Crystal	Symmetry	Case	observed	Functional	Remark	Result
AlB2-type zirconium diboride	-	-0.5% biaxial strain in the (10-10) plane	-	PBEsol	-	electron-phonon coupling constant λ 0.113; mean free path le of conduction electrons at room temperature 52.40 nm
Ag3Pb	No. 221	-	-	PBEsol	-	VRH shear modulus G 19.98 GPa; E_VRH 55.68 GPa; highest Γ-point phonon frequency of the simulation cell 131.2 cm⁻¹; alloy formation energy referenced to the Fm-3m phases of lead and silver 94.33 meV per atom; Poisson's ratio (Voigt–Reuss–Hill average) 0.394; polycrystalline P-wave velocity 3.152 km/s
c-silicon	-	-	density 2.33 g/cm³ (cubic, 298 K), a = 5.43 Å (298 K)	PBEsol	-	D_calc 2.327 g/cm³; nearest-neighbor distance averaged over all atoms 2.352 Å; length of lattice vector a 5.432 Å; average Si-site bond length (4 nearest neighbors) 2.352 Å
TiW3	No. 65	-	-	PBE	-	density of states within about 0.2 eV of the Fermi energy 0.763 states/eV per atom; ⟨vF⟩ 4.741 10⁵ m/s
B2 RhY	No. 221	-	-	PBEsol	-	electron-phonon coupling constant λ 0.122; mean free path le of conduction electrons at room temperature 21.89 nm
antifluorite Li2Se	Fm-3m	+1% biaxial strain in the (111) plane	-	PET-OMat-S (machine-learned potential)	-	orientation-averaged phonon thermal conductivity at room temperature 7.580 W/mK; κph(300 K) perpendicular to the c axis 7.499 W/mK; lattice thermal conductivity parallel to c (300 K) 7.741 W/mK; orientation-averaged phonon thermal conductivity at room temperature for isotopically pure material 8.045 W/mK
w-indium nitride	-	at 4.5 GPa	InN (P63mc) at ambient pressure: volume 15.39 Å³/atom (diffraction)	GFN1-xTB (tight binding)	-	volume 16.5 Å³/atom
CuAu-ordered AlAs2Ga	No. 115	-	-	PBE	doubtful: the result may have an error that comes from the set-up or the analysis	lowest q = 0 optical phonon frequency ν_opt (minus sign if imaginary) 107.7 cm⁻¹
rutile tin dioxide	-	-0.5% uniaxial strain along [001]	-	AM05	-	lowest q = 0 optical phonon frequency ν_opt (minus sign if imaginary) 54.35 cm⁻¹
rock-salt cesium fluoride	-	-	CsF (Fm-3m): highest zone-centre phonon 127 cm⁻¹ (film, far-infrared transmission)	PBE	without LO-TO splitting	top zone-centre optical mode 99 cm⁻¹
RuCu	P-6m2	-	-	PBEsol	-	phonon-limited resistivity along the c axis at room temperature 17.93 μΩ·cm; electron-phonon coupling constant λ 0.652
AlAsIn2P2	No. 119	-	-	GFN1-xTB (tight binding)	-	lowest q = 0 optical phonon frequency ν_opt (minus sign if imaginary) 32.59 cm⁻¹
Ca2N2Pb	No. 139	-	-	PBEsol	without LO-TO splitting	top zone-centre optical mode 512 cm⁻¹
hexagonal close-packed zinc	-	-	-	PBE	-	density of states within about 0.2 eV of the Fermi energy 0.195 states/eV per atom; ⟨vF⟩ 14.63 10⁵ m/s
AlGa2N3	No. 119	-	-	PBEsol	-	length of lattice vector a 3.156 Å; unit-cell parameter c 13.35 Å; D_calc 5.208 g/cm³; nearest-neighbor distance averaged over all atoms 1.921 Å; minimum distance from Al to its nearest neighbors 1.898 Å; maximum first-shell Al–neighbour separation r_max 1.898 Å
AlGaO3	No. 160	-	AlGaO3 (alloy, R-3c): band gap 6.45 eV (film, XPS energy-loss onset)	HSE06@PBE	-	calculated Eg 3.63 eV